Calculated properties

In experiments on SnO (P4/nmm), the volume is 17.46 Å³/atom (diffraction). When SnO [Pbca] is calculated with r2SCAN+rVV10, the V/N is 20 Å^3/atom.
When Br₂CsF [Cm, #8] is calculated with r2SCAN+rVV10, the V/N is 35 Å^3/atom.
We ran HSE06+D3 on ClFO₂ [Cm, #8] and found that its V/N is 18 Å^3/atom.
When MnFeCo3 [I4mm] is calculated with r²SCAN, the V/N is 12 Å^3/atom.
When H₆RaV₂ [Fd3̄m, #227] is calculated with r²SCAN, the V/N is 11 Å^3/atom.
We ran r²SCAN on LaZnPb [P63/mmc] and found that its V/N is 27 Å^3/atom.
We ran r²SCAN on Sc2Nb2C3S [P63/mmc] and found that its V/N is 13 Å^3/atom.
When RbTlBr3 [P-1] is calculated with r2SCAN+rVV10, the V/N is 33 Å^3/atom.